r2SCAN+rVV10 gives tetragonal LaNbSi(001) surface [No. 129] a γ_surf of 0.6 J/m2.

r2SCAN predicts that rhombohedral Na5Ag2Tl5(10-14) surface [No. 166] has a γ_surf of 0.4 J/m2.

the RPA on formation and cohesion (on r2SCAN's orbitals) gives anti-CdI2-type silver subfluoride a formation energy from exact exchange plus RPA correlation (EXX+RPA) of -0.71 eV/atom and a cohesive energy in the random-phase approximation of 2.78 eV/atom. In experiments on it, the formation enthalpy is -211 kJ/mol (298.15 K).

HSE06 gives triclinic Gd3AuO6 [No. 2] a computed E_gap of 3.5 eV.

HSE06 gives hexagonal Ba3Co(CN)3 [No. 176] (temperature: 300) a largest eigenvalue of the κ_l tensor at 300 K (HSE06 + BTE) of 3.41 W m-1 K-1, a directionally averaged lattice thermal conductivity κ_L of the isotopically pure crystal at 300 K from the HSE06 phonon BTE of 2.33 W m-1 K-1, a fraction of the scattering of heat-carrying phonons arising from four-phonon (4ph) processes in an HSE06 Boltzmann transport calculation at 300 K of 19.0 %, a MFP below which phonons contribute 50% of κ_lat at 300 K (HSE06, BTE) of 32.6 nm, a BTE-calculated a-axis lattice thermal conductivity κ_L at T = 300 K at the HSE06 level of 1.78 W m-1 K-1 and a BTE-calculated LTC along the b axis at 300 K using HSE06 of 1.78 W m-1 K-1.

phonons alone in r2SCAN, at 300 K gives Sc3AsSe2 [Immm] an electron mean free path λ at 300 K (r2SCAN, with any SOC correction) of 5.9 nm and an intrinsic (phonon-limited) resistivity ρ at 300 K of 24.29 μΩ·cm.

Boltzmann equation in r2SCAN predicts that GeSi7 [P-43m] has a wave-like tunneling fraction of the lattice thermal conductivity at 300 K from the Boltzmann transport equation with r2SCAN of 0.00 %, a r2SCAN Boltzmann-transport lattice thermal conductivity anisotropy (highest/lowest direction) at 300 K of 1.00, a smallest eigenvalue of the κ_L tensor at 300 K (r2SCAN-BTE) of 68.61 W m-1 K-1, a r2SCAN Boltzmann-equation mean phonon linewidth relative to frequency at 300 K of 0.30 % and a κ_l,avg at T = 300 K (r²SCAN) of 68.6 W m-1 K-1.

r2SCAN+rVV10 gives monoclinic Sr4Cu2O7 [No. 14] an average volume per atom of 14 Å³ per atom.

HSE06 predicts that ilmenite-type MgSnO3 [R-3] has a BTE-calculated a-axis lattice thermal conductivity κ_L at T = 300 K at the HSE06 level of 13.22 W m-1 K-1, a BTE-calculated LTC along the b axis at 300 K using HSE06 of 13.22 W m-1 K-1, a κ_L along c at 300 K (HSE06, phonon BTE) of 12.02 W m-1 K-1, a MFP below which phonons contribute 50% of κ_lat at 300 K (HSE06, BTE) of 85.7 nm, a directionally averaged lattice thermal conductivity κ_L of the isotopically pure crystal at 300 K from the HSE06 phonon BTE of 13.11 W m-1 K-1 and a 4ph share of heat-carrying phonon scattering at T = 300 K in HSE06 of 3.96 %. In the lab, MgSnO3 (phase not stated) shows a thermal conductivity of 0.0761 W/(cm K) (317.3 K, bulk density 5.18 g/cm3, water absorption 0.26%) and a thermal conductivity of 0.0808 W/(cm K), or 8.08 W/(m K) (321.7 K, bulk density 5.18 g/cm3, water absorption 0.26%).

Boltzmann equation in r2SCAN gives hafnon (hafnium silicate) a wave-like tunneling fraction of the lattice thermal conductivity at 300 K from the Boltzmann transport equation with r2SCAN of 1.60 %, a r2SCAN Boltzmann-transport lattice thermal conductivity anisotropy (highest/lowest direction) at 300 K of 1.15, a lowest directional κ_L at 300 K (r2SCAN) of 19.3 W m-1 K-1, a r2SCAN Boltzmann-equation mean phonon linewidth relative to frequency at 300 K of 1.00 % and a lattice thermal conductivity (κ_xx + κ_yy + κ_zz)/3 at 300 K (r2SCAN, BTE) of 20.31 W m-1 K-1. Experimentally, it has a thermal conductivity of 11 W/(m K) (polycrystal, 295 K).

HSE06+D3 gives HgCrO4 [Cmcm] an enthalpy of formation of -1.0 eV/atom.

r2SCAN gives tetragonal Mg4In5Al [No. 83] a D_calc of 5.15 g/cm3, an energy above the lowest-energy combination of other phases of 47 meV per atom, a cohesive energy of 2.31 eV/atom and a density of states at the Fermi energy of 0.38 per eV per atom.